First-principles data

compound, symmetry, system, method, remark, result, experimental value
La2FeAlO6, P4/mmm, -, MACE-MPA-0 (machine-learned potential), -, volume per atom 11.7 Å^3/atom, -
Re3SnS6Se2, "Pm, monoclinic", -, PBE+D3(BJ), -, formation energy per atom -0.30 eV/atom, -
tetradymite-type Sb2SeTe2, -, +3% uniaxial strain parallel to [11-20], PET-MAD-S 1.6+D3(BJ) (machine-learned potential), -, "strain energy per atom 4.104 meV atom⁻¹; σ (uniaxial, tension positive) 1.406 GPa", -
ZrNbCN, "P4/mmm, tetragonal", -, rev-vdW-DF2, -, θD from elastic constants 712.9 K, -
GeSi3C3Sn, "P3m1, trigonal", -, r²SCAN, doubtful: it includes the strain energy of another functional's geometry, formation energy per atom 0.37 eV/atom, -
MnFeCoNi5, "Pmm2, orthorhombic", +1% equibiaxial strain in (001), PBEsol, -, volume per atom 10.8 Å^3/atom, -
SbBP2, "P-3m1, trigonal", -, LDA, -, formation energy per atom 0.05 eV/atom, -
MnFe5Se6, "P-3m1, trigonal", +2.4% equibiaxial strain in (0001), LDA, -, volume per atom 13.8 Å^3/atom, -
L12 PdAu3, "Pm-3m, cubic", -, MACE-MPA-0 (machine-learned potential), -, softest optical mode frequency at q = 0 (negative if unstable) 86.01 cm⁻¹, -
delafossite PdCoO2, "R-3m, rhombohedral", -, LDA, doubtful, density of states N(E) averaged over approximately EF ± 0.2 eV 0.177 states/eV per atom; average vF 4.734 10⁵ m/s, -
yttrium monophosphide (YP), "Fm-3m, cubic", -, PBE, -, bulk modulus B0 86 GPa, -
cinnabar-type mercuric selenide, -, +0.75% equibiaxial strain in (0001), PBE+D3(BJ), -, softest optical mode frequency at q = 0 (negative if unstable) 28.88 cm⁻¹, -
SnPtS4, P2/m, -, optB88-vdW, -, directionally averaged hole effective mass (harmonic mean) 0.487 mₑ, -
ordered TiSi0.625Ge0.375, "Pm, monoclinic", -, MACE-MPA-0 (machine-learned potential), without LO-TO splitting, highest Γ-point phonon frequency 382 cm⁻¹, -
Zr2Pt3Se10, P-3m1, -, PBE, doubtful: it includes the strain energy of another functional's geometry, formation energy per atom -0.75 eV/atom, -
TiSn3Se8, "R-3m, rhombohedral", -, PBEsol, -, density of states N(E) averaged over approximately EF ± 0.4 eV 0.435 states/eV per atom, -
GaAlO3, "R-3c, rhombohedral", -, RPBE, -, volume per atom 9.7 Å^3/atom, -
Ba2TiSnO6, "Fm-3m, cubic", -, TASK, -, calculated min. direct gap 3.904 eV, -
Ta2HfN3, "P-6m2, hexagonal", -, PBEsol, -, density of states N(E) averaged over approximately EF ± 0.4 eV 0.352 states/eV per atom, -
Zn3SeTe2, "I-4m2, tetragonal", -, Stillinger-Weber (force field), without LO-TO splitting, highest Γ-point phonon frequency 308 cm⁻¹, -
Pb6C5Ge, R3, -, PBEsol, -, volume per atom 20.0 Å^3/atom, -
NbMo3S8, "Imm2, orthorhombic", +1% equibiaxial strain in (001), r2SCAN+rVV10, doubtful, density of states N(E) averaged over approximately EF ± 0.4 eV 0.228 states/eV per atom, -
lead metastannate (PbSnO3), "Cmcm, orthorhombic", in the PbGeO3 lattice, MACE-MPA-0+D3(BJ) (machine-learned potential), without LO-TO splitting, highest Γ-point phonon frequency 744 cm⁻¹, -
cubic BTO, "Pm-3m, cubic", -, r²SCAN, -, volume per atom 12.7 Å^3/atom, volume 12.89 Å³/atom (diffraction)